DFT results

In the lab, Ca2GeS4 (Pnma) shows a density of 2.58 g/cm³ (orthorhombic). DFT-HSE06 predicts that olivine-type Ca$_{2}$GeS$_{4}$ has a computed smallest direct gap of 3.75 eV, a density ρ of 2.60 g/cm³ and a decomposition energy (negative if stable) of -33 meV/atom.

DFT-HSE06 gives lanthanum silver oxide (LaAgO$_{2}$) (R-3m, rhombohedral) a computed smallest direct gap of 4.27 eV.

In experiments on BaO (Fm-3m), the smallest direct gap is 3.98 eV (NaCl type, single crystal, 2 K, direct gap at X point) and the density is 5.992 g/cm³. r2SCAN0 gives rock salt BaO (Fm-3m, cubic) a computed smallest direct gap of 4.23 eV, a density ρ of 6.06 g/cm³ and a decomposition energy (negative if stable) of -532 meV/atom.

HSE06+D3 predicts that CuGa$_{2}$AsTe$_{2}$ (I-4m2, tetragonal) has a computed smallest direct gap of 1.11 eV, a computed electronic band gap E$_{g}$ with SOC included of 0.91 eV, a density ρ of 5.95 g/cm³ and a decomposition energy (negative if stable) of 17 meV/atom.

Experiment gives CsCuTeS3 (cubic) a band gap of 2.15 eV. DFT-HSE06 predicts that CsCuTeS3 (P213) has a computed smallest direct gap of 2.79 eV and a computed electronic band gap E$_{g}$ with SOC included of 2.65 eV.

DFT-HSE06 gives KBePO$_{4}$ (Pna2$_{1}$, orthorhombic) a computed smallest direct gap of 7.21 eV.

DFT-HSE06 predicts that Ag$_{2}$BeGeSe$_{4}$ (I-4, tetragonal) has a computed smallest direct gap of 1.69 eV.

DFT-HSE06 gives lanthanum hafnium fluoride (LaHf$_{2}$F$_{11}$) (Ibam, orthorhombic) a computed smallest direct gap of 9.10 eV.

DFT-HSE06 predicts that PrAsTe (Pnma) (remark: 4f levels left out) has a computed smallest direct gap of 0.48 eV and a computed electronic band gap E$_{g}$ with SOC included of 0.40 eV.

DFT-HSE06 predicts that In4GeS4 (Pa-3) has a computed smallest direct gap of 2.02 eV.

DFT-HSE06 predicts that CdUO4 (R-3m) has a computed smallest direct gap of 3.78 eV.

In experiments on CaTe (Fm-3m), the optical gap is 4.1 eV and the density is 4.33 g/cm³ (B1). HSEsol predicts that NaCl-type CaTe has a computed smallest direct gap of 3.43 eV, a computed electronic band gap E$_{g}$ with SOC included of 1.87 eV, a density ρ of 4.41 g/cm³ and a decomposition energy (negative if stable) of -952 meV/atom.

DFT-r2SCAN gives Na4USe5 (No. 87) a computed smallest direct gap of 0.75 eV.

DFT-HSE06 predicts that BaPb4Zr2Ti3O15 (Pm) has a computed smallest direct gap of 3.59 eV, a computed electronic band gap E$_{g}$ with SOC included of 3.49 eV, a density ρ of 7.41 g/cm³ and a decomposition energy (negative if stable) of 36 meV/atom.

DFT-HSE06 predicts that barium manganese ruthenium oxide (Ba$_{2}$MnRuO$_{6}$) (R-3m, rhombohedral) has a computed smallest direct gap of 1.67 eV, a density ρ of 6.58 g/cm³ and a decomposition energy (negative if stable) of 9 meV/atom.

Measurements on HfSnS3 (Pnma) find a density of 5.578 g/cm³ (orthorhombic, calculated from X-ray cell). HSE06+D3 gives hafnium tin sulfide (HfSnS$_{3}$) (Pnma, orthorhombic) a computed smallest direct gap of 1.42 eV, a computed electronic band gap E$_{g}$ with SOC included of 1.41 eV, a density ρ of 5.82 g/cm³ and a decomposition energy (negative if stable) of -6 meV/atom.